Simulation summary

Experiment gives unstrained Fe3Pt (Pm-3m) an ordered moment of 2.7 μB (for Fe). Within DFT-PBEsol, L12-ordered Fe<sub>3</sub>Pt (-1% biaxial strain in the (001) plane) is found to have a density of states within about 0.2 eV of the Fermi level of 1.084 states/eV per atom, a mean Fermi velocity of 2.905 10⁵ m/s, a spin polarisation near the Fermi level of -59.39 % and a largest spin moment on one atom of 2.668 μB. AgLiO (P6<sub>3</sub>/mmc, hexagonal) was studied in optB88-vdW (remark: doubtful), where its density of states within about 0.2 eV of the Fermi level equals 0.134 states/eV per atom.